Calculated properties

Crystal	Space group	System	Method	Remark	Highest-frequency Γ mode without LO–TO splitting [cm^-1]	expt.
LiBiO₂	P4mm	under biaxial strain of +1.5% in the (100) plane	PBE+D3(BJ)	without LO-TO splitting	503	-
SrSc2ZrO6	R32	-	rigid-ion Morse (force field)	without LO-TO splitting	843	-
In₂GaPSb₂	P3m1	-	PBE	without LO-TO splitting	286	-
calcium thioaluminate	Fd3̄m	-	PET-OMat-S (machine-learned potential)	without LO-TO splitting	384	-
Cd₃Se₂Te	Cmc2₁	under uniaxial strain of -1.2% in the [100] direction	PET-OMAD-S+D3(BJ) (machine-learned potential)	without LO-TO splitting	202	-
α-As2Te3	C2/m	-	rVV10	without LO-TO splitting	181	highest zone-centre phonon 200 cm⁻¹ (alpha, monoclinic, powder, 300 K, Raman spectroscopy)
rock-salt TiN	Fm-3m	+3% biaxial strain in the (110) plane, other dimensions held	PET-OMAD-S (machine-learned potential)	without LO-TO splitting	494	-
KLi₂CuS₂	P6̄m2	-	PET-OMat-S (machine-learned potential)	without LO-TO splitting	372	-
tetragonal chalcocite (cuprous sulfide)	-	under uniaxial strain of +0.5% in the [110] direction	PET-OMat-S (machine-learned potential)	without LO-TO splitting	310	-
LiFeP	P4/nmm	-	r²SCAN	without LO-TO splitting	421	-
MgZnO₂	P3m1	-	LDA	doubtful; without LO-TO splitting	555	-
SrTi₂HfO₆	P4/mmm	-	SevenNet-0 (machine-learned potential)	without LO-TO splitting	766	-
CdZnSeTe	R3m	under uniaxial strain of +0.5% in the [11̄00] direction	Stillinger-Weber (force field)	without LO-TO splitting	297	-
NaNdS₂	R3̄m	under biaxial strain of -1% in the (0001) plane	PET-OMat-S+D3(BJ) (machine-learned potential)	without LO-TO splitting	274	-
Mn₂CoNi	P4/mmm	-	PBE	without LO-TO splitting	283	-
SnPBr	P3m1	-	LDA	without LO-TO splitting	313	-
anatase TiO2	I41/amd	-	GFN1-xTB (tight binding)	without LO-TO splitting	536	highest zone-centre phonon 639 cm⁻¹ (anatase, powder, Raman)
Hf₃Ti₂NbN₆	Amm2	-	PET-OMat-S (machine-learned potential)	without LO-TO splitting	678	-
HfBiCl	-	two-dimensional structure, +1% in-plane biaxial strain	PET-OMat-S (machine-learned potential)	without LO-TO splitting	267	-
ε-iron monosilicide	-	-	PBEsol	without LO-TO splitting	481	highest zone-centre phonon 436 cm⁻¹ (cubic B20, Raman scattering)
beta-Ti3Au	Pm-3n	+1.6% biaxial strain in the (001) plane	r²SCAN	without LO-TO splitting	312	-
GaAl₂	P3̄m1	under biaxial strain of +2.4% in the (0001) plane	PET-OMat-S (machine-learned potential)	without LO-TO splitting	267	-
ZnSnO₂	P4mm	at 2 GPa	PBE+D3	without LO-TO splitting	510	-
KMgP	P4/nmm	under biaxial strain of -3% in the (110) plane	PBEsol	without LO-TO splitting	351	-